Computed values

In the lab, MnNi2Sn (Fm-3m) shows a formation enthalpy of -118.8 kJ/mol (298 K, direct reaction calorimetry). Within PBEsol, Heusler MnNi2Sn is found to have a formation energy per atom of -0.17 eV/atom.
Within PET-OMat-S (machine-learned potential), PtCu3Sn4 in P2/m is found to have a formation energy per atom of -0.17 eV/atom.
In the lab, CoSi2 (Fm-3m) shows a formation enthalpy of -102.9 kJ/mol. CoSi2 in Cmce, orthorhombic was studied in PBEsol, where its formation energy per atom equals -0.54 eV/atom.
Within PBEsol, CoNi3 in P63/mmc is found to have a formation energy per atom of 0.02 eV/atom.
GaLi3Mn2O6 in C2/m, monoclinic was studied in PBE+U, where its formation energy per atom equals -2.20 eV/atom.
Within LDA, Al2O8SnZn3 in Cm, monoclinic (remark: doubtful: it includes the strain energy of another functional's geometry) is found to have a formation energy per atom of -2.39 eV/atom.
Experiment gives TaS2 (P63/mmc) a formation enthalpy of -354 kJ/mol, or -1.223 eV/atom (powder, Kubaschewski's thermochemical tables). Within LDA, 2H-TaS2 in P63/mmc (remark: doubtful: it includes the strain energy of another functional's geometry) is found to have a formation energy per atom of -1.24 eV/atom.
ordered CsSnCl1.5I1.5 in P-4m2, tetragonal was studied in PBEsol, where its formation energy per atom equals -1.28 eV/atom.
Within SevenNet-0+D3(BJ) (machine-learned potential), GaO3Sc in C2/m, monoclinic is found to have a formation energy per atom of -2.81 eV/atom.
Within PET-OMat-S (machine-learned potential), GaNiRuTi in P4mm, tetragonal is found to have a formation energy per atom of -0.53 eV/atom.
Within LDA, AgCdMg2 in Fm-3m, cubic is found to have a formation energy per atom of -0.20 eV/atom.
ordered ScGa0.5Al0.5O3 in R3, rhombohedral was studied in r2SCAN (remark: doubtful: it includes the strain energy of another functional's geometry), where its formation energy per atom equals -3.21 eV/atom.
ordered Sn0.5Ge0.5O in Cm, monoclinic was studied in LDA (remark: doubtful: it includes the strain energy of another functional's geometry), where its formation energy per atom equals -1.31 eV/atom.
Co2NiPt in Cmmm, orthorhombic was studied in PBE (remark: doubtful: it includes the strain energy of another functional's geometry), where its formation energy per atom equals -0.02 eV/atom.
Within PET-MAD-S 1.6 (machine-learned potential), Al3N4P in P3m1, trigonal is found to have a formation energy per atom of -0.94 eV/atom.
Within rev-vdW-DF2, Cl6GeZr in P-31m, trigonal is found to have a formation energy per atom of -1.54 eV/atom.
Within SevenNet-0 (machine-learned potential), GaSi in F-43m, cubic is found to have a formation energy per atom of 0.12 eV/atom.
Within PBE, Sn2HfTiO6 in I4mm (remark: doubtful: it includes the strain energy of another functional's geometry) is found to have a formation energy per atom of -2.32 eV/atom.
Within PET-OMat-S (machine-learned potential), Hf4Si8Ta3Ti in Pmm2, orthorhombic is found to have a formation energy per atom of -0.37 eV/atom.
Within r2SCAN, ordered Sn0.5Ge1.5Hf in I-4m2, tetragonal (remark: doubtful: it includes the strain energy of another functional's geometry) is found to have a formation energy per atom of 0.24 eV/atom.
Within LDA, CdCsN3O6 in R3, rhombohedral (remark: doubtful: it includes the strain energy of another functional's geometry) is found to have a formation energy per atom of -0.95 eV/atom.
Within PBE, BiLuO6Sc2 in R32, rhombohedral is found to have a formation energy per atom of -2.83 eV/atom.
CoIrTa in Imma, orthorhombic was studied in r2SCAN (remark: doubtful: it includes the strain energy of another functional's geometry), where its formation energy per atom equals -0.30 eV/atom.
NaAlTe2 in Amm2 was studied in SevenNet-0 (machine-learned potential) (remark: doubtful: it includes the strain energy of another functional's geometry), where its formation energy per atom equals -0.47 eV/atom.
MoReTe4 in P-6m2, hexagonal was studied in PBE+D3(BJ), where its formation energy per atom equals -0.03 eV/atom.
Ga2InN3 in P3m1, trigonal was studied in PBE (remark: doubtful: it includes the strain energy of another functional's geometry), where its formation energy per atom equals -0.18 eV/atom.
Br2CuF2Sb in P4mm, tetragonal was studied in PBE+D3(BJ), where its formation energy per atom equals -1.21 eV/atom.
Within PET-OMAD-S+D3(BJ) (machine-learned potential), Zn3SeTe2 in P3m1 is found to have a formation energy per atom of -0.38 eV/atom.
Within MACE-MPA-0 (machine-learned potential), As2Be2Cu in P-3m1, trigonal is found to have a formation energy per atom of 0.06 eV/atom.
Measurements on AlPO4 (phase not stated) find a formation enthalpy of -1733.8 kJ/mol (single crystal, 298 K). AlPO4 in I-4 was studied in SevenNet-0 (machine-learned potential), where its formation energy per atom equals -2.71 eV/atom.
Within LAK, Br2GeI2Pb in R-3m, rhombohedral (remark: doubtful: it includes the strain energy of another functional's geometry) is found to have a formation energy per atom of -0.79 eV/atom.
Within PBE, GeN4Si2 in P21/m, monoclinic (remark: doubtful: it includes the strain energy of another functional's geometry) is found to have a formation energy per atom of -0.65 eV/atom.